First-principles data

| formula | space group | system | method | remark | result | experiment |
|---|---|---|---|---|---|---|
| NaBiF4 | I41/amd | on the lattice of AgBiF4 | HSE12s | - | softest optical mode frequency at q = 0 (negative if unstable) -88.34 cm-1 | - |
| Al$_2$SSe$_2$ | Imm2 | - | DFT-r2SCAN | - | cell volume per atom 24.3 Å³/atom | - |
| Sc$_5$GaN$_6$ (scandium gallium nitride) | Pmmm | - | DFT-r2SCAN | - | cell volume per atom 11.2 Å³/atom | - |
| intermetallic LaZr$_2$Ir$_2$ | I4/mmm | - | mBEEF | - | ΔE$_f$ -0.83 eV/atom | - |
| CuGa$_2$AsS$_2$ | I$\bar{4}$m2 | - | DFT-r2SCAN | - | unit cell dimension a 3.842 Å; c-axis lattice parameter 16.24 Å; calculated density 4.740 g/cc; mean NN distance 2.333 Å; mean bond length at the S site for 4-fold coordination 2.322 Å | - |
| MgAl$_2$B$_6$ (magnesium aluminum boride) | P6/mmm | - | TM | - | density of electronic states g(E) within roughly 0.2 eV on either side of the Fermi level 0.091 states/eV per atom | - |
| CsSrCO$_3$F | P$\bar{6}$m2 | - | PBEsol+D3(BJ) | - | cell volume per atom 16.8 Å³/atom | - |
| CuAsS | P-3m1 | -2.4% biaxial strain in the (10-10) plane | r2SCAN+SOC | - | density of electronic states g(E) within roughly 0.2 eV on either side of the Fermi level 0.238 states/eV per atom; energy relative to the unstrained structure 7.884 meV atom⁻¹; mean biaxial stress (tension positive) -2.888 GPa | - |
| Fe$_3$Ni$_3$Sb$_2$As | P$\bar{6}$ | - | DFT-HSE06 | not the ground state | cell volume per atom 15.2 Å³/atom | - |
| Na$_2$PbGeSe$_4$ | Cm | - | DFT-r2SCAN | - | calculated band gap 1.76 eV | - |
| Ta$_2$O$_5$ (ditantalum pentoxide) | Cmmm | pressurized to 3 GPa | DFT-HSE06 | - | calculated lowest direct bandgap 4.324 eV | Ta2O5 (Amm2) at ambient pressure: band gap 4.0 eV (powder, diffuse reflectance) |
| intermetallic Mg$_2$PdAg | Fm$\bar{3}$m | - | DFT-r2SCAN | without LO-TO splitting | highest-frequency Γ mode without LO–TO splitting 269 cm-1 | - |
| SrCaAuSb (strontium calcium gold antimonide) | F$\bar{4}$3m | - | PET-OMAD-S (machine-learned potential) | without LO-TO splitting | highest-frequency Γ mode without LO–TO splitting 154 cm-1 | - |
| intermetallic ZrCoBi | F$\bar{4}$3m | - | PET-OMat-S (machine-learned potential) | - | Tr(κ$_L$)/3 at room temperature 15.96 W/m-K; average lattice thermal conductivity of the isotopically pure crystal at room temperature 16.30 W/m-K | thermal conductivity 16.2 W/(m K) (polycrystal, 98.1% dense, 295 K, less the electrons' part, laser flash) |
| GaBiCl$_6$ (gallium bismuth chloride) | P312 | - | vdW-DF | - | ΔE$_f$ -1.36 eV/atom | - |
| SrCd$_2$C$_3$N$_6$ | C2/m | - | TASK | - | electron effective mass 0.86 m_0 | - |